DFT results

In the lab, ZnO (wurtzite, P63mc) shows a thermal conductivity of 60 W/(m K) (in the basal plane). At the r2SCAN meta-GGA level, body-centered tetragonal ZnO (temperature: 300) shows a lattice thermal conductivity in its best direction at 300 K by the Boltzmann equation in r2SCAN of 28.84 W/(m K), a mean lattice thermal conductivity with one isotope of each element at 300 K by the Boltzmann equation in r2SCAN of 27.53 W/(m K), a share of the heat-carrying phonons' scattering that is by four-phonon collisions at 300 K by the Boltzmann equation in r2SCAN of 12.5 %, a free path beyond which half of the heat is carried at 300 K by the Boltzmann equation in r2SCAN of 88.8 nm, a lattice thermal conductivity along a at 300 K by the Boltzmann equation in r2SCAN of 24.26 W/(m K) and a lattice thermal conductivity along b at 300 K by the Boltzmann equation in r2SCAN of 24.26 W/(m K).

According to Boltzmann equation in r2SCAN+U, Gd7ScMo6O30 [No. 148] (temperature: 300) has a mean width of the phonons, as a share of their frequency, in r2SCAN+U at 300 K of 3.8 % and a share of the lattice thermal conductivity that is tunnelling between modes at 300 K by the Boltzmann equation in r2SCAN+U of 42.65 %.

According to r2SCAN meta-GGA, Y2ThRu6 [No. 15] has a bulk modulus of 178 GPa.

According to r2SCAN's bands fitted to HSE06's (with spin-orbit coupling), Li3Zr3TiNi4In3Pb [No. 8] (temperature: 300, bands: hse06, carriers: electrons, doping: 19) has a band gap of the bands used, in HSE06 with spin-orbit coupling of 0.65 eV.

At the r2SCAN meta-GGA level, ordered CdSe0.75S0.25 [No. 31] shows a bulk modulus of 53 GPa.

According to r2SCANh, AlRe3O12 [Ia-3] has a formation energy of -1.87 eV/atom.

At the r2SCAN+U level, MgNiMnF6 [No. 113] shows a shear modulus of 41 GPa and a Young's modulus of 109 GPa.

According to derived from Berry phases for the Born charges (r2SCAN+U), Ca8Cr3RhV4O24 [No. 2] has a largest principal Born charge of V of 10.81 e.

At the Boltzmann equation in PET-MAD, on a structure that the potential relaxed and DFT didn't, with Ba's mass set to 39 level, BaFe3PtSb12 [No. 148] (temperature: 300, grain: 50, mass of: Ba, mass: 39.0) shows a share of the lattice thermal conductivity that is tunnelling between modes at 300 K by the Boltzmann equation in a learned potential, with one element's mass changed of 2.14 %, a share of the heat-carrying phonons' scattering that is by four-phonon collisions at 300 K by the Boltzmann equation in a learned potential, with one element's mass changed of 4.1 %, a free path beyond which half of the heat is carried at 300 K by the Boltzmann equation in a learned potential, with one element's mass changed of 98.1 nm, a lattice thermal conductivity along a at 300 K by the Boltzmann equation in a learned potential, with one element's mass changed of 7.76 W/(m K), a lattice thermal conductivity along b at 300 K by the Boltzmann equation in a learned potential, with one element's mass changed of 7.76 W/(m K) and a lattice thermal conductivity along c at 300 K by the Boltzmann equation in a learned potential, with one element's mass changed of 8.77 W/(m K).

According to r2SCAN meta-GGA, CaBeSi [P63/mmc] has a volume of 19.0 Å³/atom.

At the Boltzmann equation in r2SCAN level, BiZnO3 [No. 146] shows a share of the lattice thermal conductivity that is tunnelling between modes at 300 K by the Boltzmann equation in r2SCAN of 27.77 %, a ratio of the lattice thermal conductivity in r2SCAN at 300 K in the best direction to that in the worst of 1.1, a lattice thermal conductivity in r2SCAN at 300 K in the worst direction of 1.90 W/(m K), a mean width of the phonons, as a share of their frequency, in r2SCAN at 300 K of 6.9 % and a mean lattice thermal conductivity at 300 K by the Boltzmann equation in r2SCAN of 1.99 W/(m K).

At the r2SCANh level, NiAs-type VTe [P63/mmc] shows a largest atomic moment of 2.63 μB, a magnetisation of 0.00 T and a lead of parallel spins over the best other order of -121 meV per magnetic atom.

According to r2SCAN meta-GGA, a (111)-oriented surface of Ir4ZnGa2Ge3 [No. 18] has a surface energy of 1.63 J/m2.

At the Boltzmann equation in r2SCAN+rVV10 level, PbPtS [No. 198] (temperature: 300) shows a mean lattice thermal conductivity at 300 K by the Boltzmann equation in r2SCAN of 9.85 W/(m K), a lattice thermal conductivity in its worst direction at 300 K by the Boltzmann equation in r2SCAN of 9.85 W/(m K), a ratio of the best direction's lattice thermal conductivity to the worst's at 300 K by the Boltzmann equation in r2SCAN of 1.00, a mean width of the phonons, as a share of their frequency, at 300 K by the Boltzmann equation in r2SCAN of 0.40 % and a share of the lattice thermal conductivity that is tunnelling between modes at 300 K by the Boltzmann equation in r2SCAN of 1.00 %.

At the Boltzmann equation in r2SCAN+rVV10 level, ordered LiZnIn0.5Ga2.5As4 [No. 25] (temperature: 300) shows a mean lattice thermal conductivity in r2SCAN with dispersion forces at 300 K of 10.9 W/(m K), a lattice thermal conductivity in its worst direction at 300 K by the Boltzmann equation in r2SCAN of 6.79 W/(m K), a ratio of the best direction's lattice thermal conductivity to the worst's at 300 K by the Boltzmann equation in r2SCAN of 1.97, a mean width of the phonons, as a share of their frequency, at 300 K by the Boltzmann equation in r2SCAN of 0.86 % and a share of the lattice thermal conductivity that is tunnelling between modes at 300 K by the Boltzmann equation in r2SCAN of 1.62 %.

According to r2SCAN meta-GGA, CsAg3S2 [P-3m1] (temperature: 300) has a lattice thermal conductivity in its best direction at 300 K by the Boltzmann equation in r2SCAN of 0.93 W/(m K), a mean lattice thermal conductivity with one isotope of each element at 300 K by the Boltzmann equation in r2SCAN of 0.74 W/(m K), a share of the heat-carrying phonons' scattering that is by four-phonon collisions at 300 K by the Boltzmann equation in r2SCAN of 20.4 %, a free path beyond which half of the heat is carried at 300 K by the Boltzmann equation in r2SCAN of 6.1 nm, a lattice thermal conductivity along a at 300 K by the Boltzmann equation in r2SCAN of 0.93 W/(m K) and a lattice thermal conductivity along b at 300 K by the Boltzmann equation in r2SCAN of 0.93 W/(m K).

As measured, PtGe2 (Pnnm) has a volume of 17.39 Å³/atom (diffraction). At the optB86b-vdW level, PtGe2 [No. 64] shows a volume of 17.5 Å³/atom.

At the r2SCAN meta-GGA level, Ti6Os5Hg [No. 123] shows a resistivity at 300 K of 35.9 μΩ cm.

At the r2SCAN+rVV10 level, a (131)-oriented surface of CsPrCuTe3 [No. 63] shows a work function of 4.15 eV.

According to HSE06 hybrid DFT, InSbSiO6 [No. 149] has a calculated least direct gap of 4.46 eV, a calculated band gap with spin-orbit coupling of 4.28 eV, a density of 6.19 g/cm³ and an energy above competing phases of 85 meV/atom.

At the r2SCAN+rVV10 level, In3As2P [No. 36] shows a bulk modulus of 63 GPa.

According to r2SCAN meta-GGA, LiCu3Ge2O6 [No. 12] (temperature: 300) has a lattice thermal conductivity along c at 300 K by the Boltzmann equation in r2SCAN of 35.49 W/(m K).

At the r2SCAN+rVV10 level, Au3NbTe4 [No. 164] shows a density of 10.10 g/cm³, an energy above competing phases of 289 meV/atom, a cohesive energy of 3.49 eV/atom and a states at Fermi level of 0.53 per eV per atom.

According to r2SCAN meta-GGA, a (221)-oriented surface of Y3AlPo6 [No. 36] has a surface energy of 0.34 J/m2.